Simulation summary

Al4Sb3P (P-43m), P-42m ordering / HSE06@PBE / computed electronic band gap 1.44 eV
ZrSnCl6 (P-31m), same cell size and shape as ZrTiCl6 / LDA / computed electronic band gap 0.00 eV
SrAuAs (P63/mmc), under biaxial strain of +3% in the (10-10) plane / PBE / computed electronic band gap 0.00 eV
Sr2WO5 (C2/m) / r2SCAN / computed electronic band gap 3.15 eV [observed: Sr2WO5 (Pna21): band gap 4.0 eV (powder, UV-vis diffuse reflectance)]
GeSi3C4 (P3m1), under biaxial strain of -0.75% in the (0001) plane / PBE / computed electronic band gap 1.94 eV
Mo2S3Te (P3m1) / GW (G₀W₀@PBE) / computed electronic band gap 0.65 eV
MgZnO2 (P3m1) / PBE0@PBE / computed electronic band gap 4.22 eV [observed: Mg0.5Zn0.5O (alloy): band gap 4.5 eV (film, metastable solid solution)]
W2Mo2S7Se (P3m1), -1.5% biaxial strain in the (0001) plane / HSE06@PBE (remark: doubtful: the k-points may have missed a band edge, or a crossing of bands) / computed electronic band gap 1.22 eV
NiBrI (R3m), under biaxial strain of -1% in the (0001) plane / rev-vdW-DF2 (remark: doubtful: the gap is so narrow that the bands may be crossed or inverted) / computed electronic band gap 0.11 eV
Al3GaN4 (Pm-3m), pressure: 12 GPa / HSE06@PBE / computed electronic band gap 3.57 eV [observed: Al0.75Ga0.25N (alloy, wurtzite, P63mc): band gap 5.25 eV (film, 300 K, deep-UV photoluminescence)]
Ga3AlP2As2 (Pmm2) / HSE06@PBE / computed electronic band gap 1.84 eV
Sc3Al2N5 (R-3m), +1.5% strain applied along the [11-20] axis / r2SCAN / computed electronic band gap 0.88 eV
WSeTe, sheet / HSE06 / computed electronic band gap 1.97 eV
La3In (P63/mmc), under biaxial strain of -2.4% in the (10-10) plane / vdW-DF / computed electronic band gap 0.00 eV [observed: unstrained La3In (Pm-3m): band gap 0 eV (a metal, no gap)]
sodium iodide (Fm-3m), under biaxial strain of +1.2% in the (001) plane / GLLB-SC / computed electronic band gap 6.71 eV [observed: unstrained NaI (Fm-3m): band gap 5.8 eV]
LuGa2AlS6 (R3) / HSE06@PBE / computed electronic band gap 1.96 eV
wurtzite ZnS (P63mc), started as wurtzite / PBE+D3(BJ) / computed electronic band gap 2.29 eV [observed: band gap 3.91 eV (2H, 2 K, gap at Gamma)]
LiAlNb2O6 (Pmm2) / HSE06 / computed electronic band gap 0.00 eV
KAg2I3 (Cmcm) / PBE+rVV10L / computed electronic band gap 2.05 eV
GaAlNSb (Cm) / PBE / computed electronic band gap 0.00 eV
nickel (Fm-3m) / BLYP / computed electronic band gap 0.00 eV [observed: band gap 0 eV (a metal, no gap)]
Pb2ZrSnO6 (Amm2), at 9 GPa / PBE0@PBE / computed electronic band gap 4.51 eV
InAl2N3 (P3m1) / GW (G₀W₀@PBE) / computed electronic band gap 2.14 eV
monoclinic tungsten trioxide (P21/c), +3.6% [100]/[010] shear strain / PBE / computed electronic band gap 1.33 eV [observed: unstrained WO3 (P21/c): band gap 2.72 eV]
CoNiSi2 (Pmm2), uniaxial strain ∥ [001]: -1.5%, transverse dimensions constant / PBEsol / computed electronic band gap 0.00 eV
Cd4S3Se (Pm) / PBEsol+D3(BJ) / computed electronic band gap 1.02 eV
wurtzite InSb (P63mc), at 0.5 GPa / PBE+SOC / computed electronic band gap 0.00 eV [observed: InSb (zincblende, F-43m) at ambient pressure: band gap 0.17 eV (300 K)]
hafnium germanate (Pmn21), under biaxial strain of +1.6% in the (001) plane / HSE06@PBE / computed electronic band gap 5.61 eV
Sb2STe2 (R3m), under biaxial strain of +2.25% in the (0001) plane / LDA / computed electronic band gap 0.30 eV
HfWN2 (P-6m2), under biaxial strain of -2.4% in the (0001) plane / PW91 / computed electronic band gap 0.00 eV
In4GaAs3N8 (P3m1) / BLYP / computed electronic band gap 0.00 eV
Si4C3Ge (Cm), +1.2% shear strain between [100] and [010] / PBEsol / computed electronic band gap 0.00 eV